How well do first-principles methods describe C12H10AgN3O5 (C2)?

Volume
- calculated, r2SCAN+rVV10: 9.89 Å³/atom
- expt.: 10.73 Å³/atom (198 K, diffraction)